Q: What does Boltzmann equation in r2SCAN give for ordered Ga0.2Al0.8As [#36] (temperature: 300)?
A: The r²SCAN-calculated mean κph at 300 K is 37.6 W m⁻¹ K⁻¹, the lattice thermal conductivity along the least conductive direction at 300 K (BTE, r2SCAN) is 31.72 W m⁻¹ K⁻¹, the anisotropy factor κ_lat(max)/κ_lat(min) at T = 300 K from the BTE with the r2SCAN meta-GGA is 1.32, the r2SCAN Boltzmann-equation mean phonon linewidth relative to frequency at 300 K is 0.33 % and the fractional contribution of intermode tunnelling to κph at T = 300 K from the phonon Boltzmann equation in r2SCAN is 0.63 %.

Task: estimate the r2SCANh result for M'-YTaO4 [P2/c].
Answer: calculated smallest direct gap 5.91 eV, calculated Eg^SOC 5.48 eV, density ρ 7.57 g/cm3 and signed distance to the hull of all other phases (positive above) -68 meV per atom
Experiment gives it a band gap of 5.1 eV (powder, absorption edge and luminescence excitation). Experiment gives YTaO4 (C2/c) an optical gap of 5.0 eV (single crystal, absorption edge from Tauc plots of polarized transmittance). Experiment gives YTaO4 (M' monoclinic, P2/c) a density of 7.55 g/cm³ (lightly doped phosphor).